Simulation summary

Formula, Symmetry, Case, Theory, Remark, Result, expt.
La2ZnTi3O10, "I-4m2, #119", +1.6% biaxial strain in the (110) plane, PBE, -, strain normal to the (110) plane -1.162 %, -
Pb4SSeTe2, "P3m1, #156", -, r2SCAN, -, hole mass (harmonic mean over directions) 0.692 m_e, -
ZrW3TiC5, "R3m, #160", "+2.4% biaxial strain in the (0001) plane, other dimensions held", PBE, -, density of states within about 0.2 eV of the Fermi level 0.419 states/eV per atom, -
Zr3Sn3N8, "R-3m, #166", -, PBEsol, -, mean electron mass 0.52 electron masses, -
PdNi, R-3m, -0.5% uniaxial strain along [11-20], SevenNet-l3i5 (machine-learned potential), -, "energy relative to the unstrained cell 0.170 meV/atom; uniaxial stress, positive in tension -0.823 GPa", -
wurtzite CdTe, "P63mc, #186", -, r²SCAN+D3(BJ), -, elastic constant C33 72.00 GPa; elastic constant C44 11.23 GPa; Poisson's ratio (Hill average) 0.356; longitudinal speed of sound in a polycrystal 3.230 km/s; transverse speed of sound in a polycrystal 1.526 km/s; elastic Debye temperature 156.8 K, "CdTe (F-43m): longitudinal speed of sound = 3.08 km/s, Debye temperature = 160 K (calorimetric, limit T to 0 K); CdTe (zincblende, F-43m): Poisson's ratio = 0.41, transverse speed of sound = 1.7 km/s (300 K)"
SrZnAsF, "P4/nmm, #129", on the lattice of SrZnPF, PBEsol, doubtful, hole mass (harmonic mean over directions) 0.340 m_e, -
TaN, P63/mmc, -3% biaxial strain in the (0001) plane, PET-OMat-S (machine-learned potential), -, volume 10.4 Å³ per atom, unstrained TaN (P63/mmc): volume = 9.89 Å³/atom (diffraction)
NiAs-type CrTe, "P63/mmc, #194", "+2.4% biaxial strain in the (11-20) plane, other dimensions held", LDA, -, "density of states within about 0.2 eV of the Fermi level 0.596 states/eV per atom; spin polarisation near the Fermi level 36.43 %; largest spin moment on one atom 3.906 μB; energy relative to the unstrained cell 7.841 meV/atom; mean in-plane stress, positive in tension 2.638 GPa", "unstrained CrTe (NiAs type, P63/mmc): ordered moment = 2.45 μB (for Cr)"
SnSeS, "P3m1, #156", -, PBE, -, mean electron mass 0.33 electron masses, -
CaFe2HfO6, R32, -, PBEsol, -, energy of formation -2.23 eV per atom, -
LiGaS2, "Pca21, #29", -, PBE, -, mean electron mass 0.38 electron masses, -